DFT results

DFT (LDA) gives the (001) surface plane of tetragonal SrWO4 (5.9 Å thick film) a calculated band gap of 4.32 eV. AM05 predicts that WZ AlAs has a calculated band gap of 1.72 eV. Experiment gives AlAs (zincblende, F-43m) a band gap of 2.13 eV (300 K, indirect). PBE0@PBE predicts that cassiterite (SnO2) has a calculated band gap of 3.44 eV. In experiments on it, the band gap is 3.7 eV (rutile, 0 K). DFT-PBEsol gives the (100) surface of NiPdSi2 in Pmn21 (5.1 Å film) a calculated band gap of 0.00 eV. DFT-PBE gives cubic perovskite PbTiO3 a calculated band gap of 1.64 eV. PBE0@PBE predicts that the (110) surface plane of zinc-blende SiGe (3.9-Å-thick slab passivated with hydrogen) has a calculated band gap of 3.54 eV. When Si0.5Ge0.5 (alloy, amorphous) is measured, the optical gap is 1.43 eV (film, hydrogenated a-Si,Ge:H, about 50 at.% Ge, magnetron sputtered, Tauc plot). SCAN predicts that a freestanding sheet of MgSnGe2O4 has a calculated band gap of 2.81 eV. DFT-PBEsol predicts that the (11-20) surface plane of B2NP in P3m1 (5.8 Å thick film) has a calculated band gap of 0.82 eV. r2SCAN+SOC gives the (100) surface of lautite (CuAsS) in Pnma (11.3 Å film) a calculated band gap of 0.30 eV. DFT (LDA) predicts that BSbO4 in I41/amd has a calculated band gap of 1.69 eV. DFT (LDA) gives a freestanding sheet of GeSb2Te4 in R3m (1 ML) a calculated band gap of 0.42 eV. rev-vdW-DF2 predicts that Hf2PS2Cl in Pm has a calculated band gap of 0.23 eV. PBE0@PBE predicts that the (100) surface plane of t-ZrO2 (10.8 Å thick film) has a calculated band gap of 6.12 eV. As measured, bulk ZrO2 (tetragonal, P42/nmc) has a band gap of 5.8 eV. DFT-PBEsol gives the (11-20) surface plane of MgPbO3 in R3c (5.4 Å thick film) a calculated band gap of 0.88 eV. HSEsol predicts that the (010) surface plane of B3SbAs2 in Imm2 (5.2 Å thick film) has a calculated band gap of 0.00 eV. DFT-PBEsol predicts that Li2O in Fm-3m has a calculated band gap of 4.82 eV. Measurements on Li2O (Fm-3m) find a band gap of 8.0 eV.